DFT results

AgInSeO5 (C2/c), neutral In vacancy, 32-atom cell
functional: MS2
net spin moment of the cell: 3 μB
largest spin moment on one atom: 0.480 μB

orthorhombic intermetallic Ti2V4Co5Ir (Imm2, no. 44)
functional: r2SCAN
energy of formation: -0.33 eV/atom

triclinic ScPS4 (P-1, no. 2), two-dimensional (2D) nanosheet, 1 ML
functional: r2SCAN+D3(BJ)
cleavage energy: 0.28 J/m2

cubic intermetallic TbNi4Au (F-43m, no. 216)
functional: PBEsol
density of states within about 0.4 eV of the Fermi level: 1.956 states/eV per atom
spin polarisation near the Fermi level: -59.83 %
largest spin moment on one atom: 6.032 μB

La2FeSnO6 (R-3)
functional: PBEsol
remark: not the ground state
largest spin moment on one atom: 3.417 μB

α-Cr(311) surface, 6.4 Å thick layer
functional: PBEsol
density of states within about 0.2 eV of the Fermi level: 1.133 states/eV per atom

omega-phase Ti(10-11) surface, 20.5 Å thick layer
functional: HSE06
calculated band gap: 0.00 eV
measured: bulk Ti (hexagonal): band gap 0 eV (a metal, no gap)

trigonal yttrium nickel gallium silicide Y3NiGa3Si2 (P31m, no. 157)
functional: LDA
density of states within about 0.4 eV of the Fermi level: 0.436 states/eV per atom

tetragonal calcium palladium aluminum silicide CaPdAlSi2 (I-4m2, no. 119), As-for-Si substitution (AsSi), 1 in every 18 substituted
functional: AM05
remark: doubtful: it includes the strain energy of another functional's geometry
substitution energy: 0.20 eV

intermetallic Ir4Co5, thin (110)-oriented layer, ≈11-Å-thick layer, film plane {100} in the underlying cubic frame, outermost Co exchanged for Ni
functional: PBEsol
density of states within about 0.2 eV of the Fermi level: 1.353 states/eV per atom
spin polarisation near the Fermi level: -1.30 %
largest spin moment on one atom: 1.341 μB

AlB2-type TaB2, Sb-for-Ta substitution (SbTa), 12.5% Sb doping
functional: optB88-vdW
density of states within about 0.4 eV of the Fermi level: 0.344 states/eV per atom

orthorhombic intermetallic Mg2ZrIr3(010) surface (Cmmm, no. 65), 20.1 Å thick layer
functional: optB88-vdW
remark: doubtful: it includes the strain energy of another functional's geometry
surface energy: 2.20 J/m2

hexagonal calcium indium nitride Ca3InN3(0001) surface (P6_3/m, no. 176), 12.5 Å thick layer
functional: r2SCAN+SOC
surface energy: 0.63 J/m2

MgB7 (C2/m)
functional: rMS-RPBEl
calculated widest gap near the Fermi level: 1.660 eV
calculated gap between filled and empty levels: 1.660 eV
measured: MgB7 (Imma): band gap 1.9 eV (single crystal, UV-vis spectroscopy)

orthorhombic intermetallic CoAg2Cu2 (Fmmm, no. 69)
functional: r2SCAN
volume: 13.8 Å³/atom

tetragonal ordered Hf0.5Zr0.5In0.5Al0.5 (P4mm, no. 99), neutral antisite Zr on the Hf sublattice (ZrHf), vs. pure elements, 32 atoms/cell
functional: r2SCAN
defect formation energy: -0.28 eV

hexagonal intermetallic SrMg6Zn4 (P-6m2, no. 187), neutral Mg self-interstitial (Mg_i), vs. pure elements, 33 atoms/cell
functional: LAK
remark: doubtful: it includes the strain energy of another functional's geometry
defect formation energy: 2.08 eV

monoclinic silver gold chloride AgAuCl4 (C2/c, no. 15), two-dimensional (2D) nanosheet, 2-layer stack
functional: HSE06+D3
calculated smallest direct gap: 2.293 eV

hexagonal Ti5Ge3N (P6_3/mcm, no. 193)
functional: r2SCAN+D3(BJ)-ATM
density of states within about 0.4 eV of the Fermi level: 0.535 states/eV per atom

rubidium titanium selenide RbTiSe2, thin (001)-oriented layer, thickness ≈ 8 Å, indices referred to the ordered cell, Te substituted for the outermost Se
functional: BLYP
net moment: 0.25 μB/atom

trigonal intermetallic LaNiIn (P31m, no. 157)
functional: r2SCAN+SOC
density of states within about 0.4 eV of the Fermi level: 0.692 states/eV per atom

monoclinic intermetallic AgCu3Ni2Sn2 (C2/m, no. 12)
functional: r2SCAN
lattice constant a: 7.429 Å
lattice constant b: 4.352 Å
lattice constant c: 7.429 Å
density: 9.514 g/cm³
mean distance to the nearest neighbour: 2.563 Å
mean distance from Ag to its 14 nearest neighbours: 2.835 Å

tetragonal vanadium telluride VTe4(100) surface (P4/mcc, no. 124), 12.7 Å thick layer
functional: r2SCAN
work function: 4.74 eV

orthorhombic intermetallic Y2FeIrGa4(110) surface (Amm2, no. 38), 8.9 Å thick layer
functional: HISS
remark: not the ground state
net moment: 0.35 μB/atom